{"formula": "Ga3Al2N2As3", "sg": "I-4m2", "xc": "r2SCAN meta-GGA", "formation energy [eV/atom]": -0.42}
{"formula": "rock-salt TiN", "sg": "Fm-3m", "case": "+2% biaxial strain in the (111) plane", "xc": "MEAM (force field)", "lowest optical phonon at the zone centre (negative if imaginary) [cm⁻¹]": 520.7}
{"formula": "AgCuTlInTe4", "sg": "I-4", "xc": "BEEF-vdW", "formation energy [eV/atom]": -0.19}
{"formula": "CdAlPSe", "sg": "R3m", "xc": "DFT-LDA", "remark": "without LO-TO splitting", "highest zone-center phonon frequency [cm-1]": 414}
{"formula": "Ti3Pt2Al", "sg": "P4/mmm", "xc": "HSE06 hybrid DFT", "density of states within about 0.2 eV of the Fermi level [states/eV per atom]": 0.761, "shear modulus (Hill average) [GPa]": 72.88, "Young's modulus (Hill average) [GPa]": 192.0, "elastic constant C11 [GPa]": 237.7, "elastic constant C12 [GPa]": 172.2, "elastic constant C13 [GPa]": 119.5}
{"formula": "scandium monosulphide", "sg": "P63/mmc", "xc": "DFT (PBEsol)", "volume [Å³/atom]": 17.4, "measured": "ScS (Fm-3m): volume = 17.23 Å³/atom (diffraction)"}
{"formula": "magnesium germanium nitride", "sg": "R3m", "case": "uniaxially strained by +1% along [0001]", "xc": "HSE06 hybrid DFT", "computed band gap [eV]": 1.50, "measured": "MgGeN2 (Pna21): band gap = 4.28 eV (film, optical transmittance)"}
{"formula": "wurtzite aluminium nitride", "sg": "P63mc", "xc": "HISS", "computed band gap [eV]": 6.61, "measured": "band gap = 6.2 eV (2H, 300 K)"}
{"formula": "Ca2P2O7", "sg": "C2/m", "xc": "HSE06 hybrid DFT", "remark": "without LO-TO splitting", "highest zone-center phonon frequency [cm-1]": 1121}
{"formula": "Rh3Cu6In2Sn", "sg": "C2/m", "xc": "optPBE-vdW", "volume [Å³/atom]": 14.9}
{"formula": "Sr2AuP", "sg": "R3m", "xc": "BLYP", "mean electron effective mass [m_e]": 0.35}
{"formula": "Ir2Zn3", "sg": "P-3m1", "xc": "r2SCAN meta-GGA", "density [g/cm³]": 12.37, "mean distance to the nearest neighbour [Å]": 2.505, "lattice constant a [Å]": 4.216, "lattice constant c [Å]": 5.066, "mean distance from the Zn site to its first shell of neighbours [Å]": 2.736}
{"formula": "ordered Zr0.75Ti0.25TaSi", "sg": "Amm2", "xc": "r2SCAN meta-GGA", "mean distance from Ti to its 5 nearest neighbours [Å]": 2.769}
{"formula": "TaPt3Zn2", "sg": "P4/mmm", "xc": "r2SCAN+D3(BJ)-ATM", "volume [Å³/atom]": 14.7}
{"formula": "TaNbPt2Au8", "sg": "C2/m", "xc": "r2SCAN meta-GGA", "remark": "without LO-TO splitting", "highest zone-center phonon frequency [cm-1]": 191}
{"formula": "delta′-NbN", "sg": "P63/mmc", "case": "-1.5% uniaxial strain along [1-100]", "xc": "DFT (PBEsol)", "remark": "without LO-TO splitting", "highest zone-center phonon frequency [cm-1]": 666}